- Au3In2Sn (C2/m): AM05 atomic volume 21 Å^3/atom
- InAl2SbAs2 (#44): r²SCAN atomic volume 27 Å^3/atom
- CuAlO2 (#160): PW91 atomic volume 12 Å^3/atom [measured: CuAlO2 (R-3m): volume 10.04 Å³/atom (diffraction)]
- TaCuAl (#38), at 6 GPa: r²SCAN atomic volume 14 Å^3/atom
- Hg6PAs (P-6m2): GGA-PBE atomic volume 25 Å^3/atom
- SrSnCSe (#160), at 2 GPa: GGA-PBE atomic volume 28 Å^3/atom
- ScPb2NbO6 (#25): SevenNet-l3i5 (machine-learned potential) atomic volume 14 Å^3/atom
- cubic SrTiO3 (#221), +1% biaxial strain in the (001) plane: r²SCAN atomic volume 12 Å^3/atom [measured: unstrained SrTiO3 (Pm-3m): volume 11.91 Å³/atom (diffraction)]